AgCuNiSn [Pmm2] by PET-OMat-S (machine-learned potential) -> Voigt–Reuss–Hill shear modulus 21.67 GPa, Hill-averaged Young's modulus 60.96 GPa, Poisson's ratio from the Hill-averaged bulk and shear moduli 0.406, longitudinal sound velocity v$_{l}$ (polycrystalline) 3.832 km s⁻¹, transverse elastic wave velocity in the polycrystal 1.522 km s⁻¹, Debye characteristic temperature from elastic data 206.0 K
CoMnP [Pnma] by DFT (PBEsol) -> average volume per atom 10.8 Å3/atom; vs measured: volume 11.68 Å³/atom (diffraction)
TiSnP$_{2}$I$_{2}$ [Pm] by PBE+D3(BJ) -> average volume per atom 25.6 Å3/atom
ordered Ge$_{0.25}$Si$_{0.75}$ [P$\bar{4}$m2], -1.5% biaxial strain in the (100) plane by MACE-MPA-0 (machine-learned potential) -> average volume per atom 20.6 Å3/atom